First-principles data

When DyAu4In (space group F-43m) is calculated with DFT (PBE) (remark: 4f moments left out), the magnetization M is 0.00 Bohr magnetons per atom.
When LiSiB (space group P63mc) is calculated with DFT (r2SCAN), the calculated electronic band gap is 0.95 eV.
When NiBe3P2 (space group Pn-3m) is calculated with DFT (r2SCAN), the volume is 11.4 A^3/atom.
When Y2RhAgBi2 (space group I-42d) is calculated with r2SCAN+rVV10, the magnetization M is 0.00 Bohr magnetons per atom.
When MgZn2-type YRu2 is calculated with DFT (r2SCAN), the volume is 17.6 A^3/atom.
We ran DFT (r2SCAN) on Ni3CoO4 (space group Pm-3m) and found that its E_f is -1.14 eV per atom.
We ran DFT (r2SCAN) on Ga2SnAs2Se (space group R3m) and found that its calculated electronic band gap is 0.20 eV.
We ran DFT (PBE) on Cs2BaEuBr6 (space group P21/c) and found that its calculated density is 3.89 g cm⁻³, its E_hull (compound itself excluded from the hull) is 9 meV atom⁻¹ and its cohesive energy is 3.38 eV per atom.
We ran DFT (PBE) on Cd5Au2I10Br2 (space group C2) and found that its magnetization M is 0.00 Bohr magnetons per atom.
When K2CrCl4 (space group P-1) is calculated with r2SCAN+rVV10, the E_f is -1.85 eV per atom. In the lab, K2CrCl4 (phase not stated) shows a formation enthalpy of -303.6 kcal/mol.
We ran r2SCAN+rVV10 on RbCuZrS3 (space group P21/m) and found that its calculated density is 4.02 g cm⁻³, its E_hull (compound itself excluded from the hull) is 21 meV atom⁻¹ and its cohesive energy is 4.85 eV per atom.
When Pb3PO2F7 (space group Pm) is calculated with hybrid DFT (HSE06), the calculated smallest direct gap is 6.21 eV.
We ran r2SCAN+rVV10 on SrAg2Ta2O7 (space group I4/mmm) and found that its modulus of rigidity (G) is 61 GPa and its E is 163 GPa.
We ran DFT (r2SCAN) on ZnHfN2 (space group P3m1) and found that its calculated density is 9.37 g cm⁻³, its E_hull (compound itself excluded from the hull) is -68 meV atom⁻¹ and its cohesive energy is 5.53 eV per atom.
We ran hybrid DFT (HSE06) on B2C (space group P4/mmm) and found that its volume is 10.1 A^3/atom.
When Th3Mn2Co3Al (space group Amm2) is calculated with DFT (r2SCAN), the volume is 18.8 A^3/atom.
We ran DFT (r2SCAN) on Sr2BC2N2(CN) (space group P21/m) and found that its calculated electronic band gap is 1.23 eV.
We ran DFT (r2SCAN) on monoclinic yttrium(III) oxide and found that its volume is 13.8 A^3/atom. As measured, Y2O3 (Ia-3) has a volume of 14.89 Å³/atom (diffraction).
When CdFeF4 (space group Cmmm) is calculated with r2SCAN+U, the highest magnetic moment on any atom is 3.46 μ_B, the spontaneous magnetization is 0.00 T and the FM stabilisation energy against the most favourable competing order is -1 meV per magnetic atom.
When CaAl2Se4 (space group Cccm) is calculated with r2SCAN+rVV10, the magnetization M is 0.00 Bohr magnetons per atom.
When Rb2MnBr6 (space group Fm-3m) is calculated with DFT (r2SCAN), the μ_0M (r2SCAN) is 0.00 T.
We ran DFT (r2SCAN) on Ta2VGe6 (space group C222) and found that its E_f is -0.17 eV per atom.
When Cs3Bi2Cl9 (space group R-3m) is calculated with r2SCAN+rVV10, the calculated density is 4.18 g cm⁻³, the E_hull (compound itself excluded from the hull) is -15 meV atom⁻¹ and the cohesive energy is 3.17 eV per atom. In the lab, Cs3Bi2Cl9 (Pnma) shows a density of 3.848 g/cm³ (298 K).
When LaAuOSe (space group Cmme) is calculated with a Pourbaix diagram (r2SCAN, with tabulated energies of ions and oxides), the highest atomic fraction in aqueous or gaseous species (excluding O and H atoms) at pH 7 over the potential range −0.7 to 0.7 V is 67 %, the Pilling–Bedworth ratio for the O-containing solids formed at the material's least stable point from −0.7 to 0.7 V at pH 7 is 0.0 and the largest thermodynamic driving force for aqueous decomposition at pH 7 over the −0.7 to 0.7 V potential window is 0.44 eV per atom.